DFT results

[r2SCAN] Zr3FeN [#63]: V/N = 16 Å3/atom
[r2SCAN] Ir6Rh6TiAl3 [Fmm2]: V/N = 14 Å3/atom
[PBEsol] Li4Sr2AsPH2 [Amm2]: V/N = 16 Å3/atom
[PET-OMat-S+D3(BJ) (machine-learned potential)] HfW2O8 [#164]: V/N = 17 Å3/atom
[HSE06] Ti2CoNiGe2 [Pmc21]: V/N = 14 Å3/atom
[PET-OMat-S (machine-learned potential)] AgInBi [#71]: V/N = 26 Å3/atom
[PBE0] Sn2Si5C [#82]: V/N = 20 Å3/atom
[HSE06] Rb2InBr5 [#123]: V/N = 40 Å3/atom
[r2SCAN+D3(BJ)] CaMg2InO [#123]: V/N = 18 Å3/atom
[PBEsol] α-PbO2-type SnO2 [#60]: V/N = 12 Å3/atom; vs experimental value: SnO2 (P42/mnm): volume = 11.92 Å³/atom (diffraction)
[HSE06] Hf2MnO3 [P-62c]: V/N = 12 Å3/atom
[r2SCAN] Tl2Cu2HfSe4 [#12]: V/N = 24 Å3/atom
[SevenNet-0 (machine-learned potential)] Sc6Zr2O [#12] (remark: doubtful: it relaxed to a cell whose proportions differ from the given one's by over 8%): V/N = 22 Å3/atom
[PET-MAD-S 1.6+D3(BJ) (machine-learned potential)] SiGeC2 [#8]: V/N = 11 Å3/atom
[PBEsol] Zr2CrWTa4C8 [#2] (remark: doubtful: it relaxed to a cell whose proportions differ from the given one's by over 8%): V/N = 11 Å3/atom
[SevenNet-l3i5+D3(BJ) (machine-learned potential)] cubic KNbO3: V/N = 13 Å3/atom; vs experimental value: KNbO3 (P4mm): volume = 12.98 Å³/atom (diffraction)
[PBEsol] ZnAl2Se4 [#121]: V/N = 23 Å3/atom; vs experimental value: ZnAl2Se4 (I-4): volume = 23.58 Å³/atom (diffraction)
[r2SCAN] MoW7N8 [#44]: V/N = 10 Å3/atom
[r2SCAN] HfTi5Rh8In2 [P2/m]: V/N = 15 Å3/atom
[PBEsol] inverse Heusler Fe2CoGe: V/N = 11 Å3/atom
[LAK] Al4P3N [Pm-3m]: V/N = 14 Å3/atom
[r2SCAN] Cs2SrSnGeSe4 [#8]: V/N = 34 Å3/atom
[HSE03] La2Ni4Sb2CN [#12]: V/N = 16 Å3/atom
[MACE-MPA-0 (machine-learned potential)] Ca2Cu2Sn [C2/c]: V/N = 22 Å3/atom
[PBEsol] YPdBC [#129]: V/N = 13 Å3/atom
[PBEsol] Li6AgPdGa4Al6 [#189]: V/N = 15 Å3/atom
[SevenNet-0 (machine-learned potential)] rhombohedral KO3I: V/N = 19 Å3/atom; vs experimental value: KO3I (P1): volume = 17.78 Å³/atom (diffraction)
[r2SCAN] Cd2MgHg3Zn2S8 [#5]: V/N = 24 Å3/atom
[r2SCAN] BPSe4 [I-4]: V/N = 23 Å3/atom
[Stillinger-Weber (force field)] CdHgTe2 [#31]: V/N = 37 Å3/atom
[r2SCAN] rock-salt InAs [Fm-3m]: V/N = 23 Å3/atom; vs experimental value: InAs (F-43m): volume = 27.79 Å³/atom (diffraction)
[PBEsol] Y2Hf3TiRh6 [I4mm]: V/N = 17 Å3/atom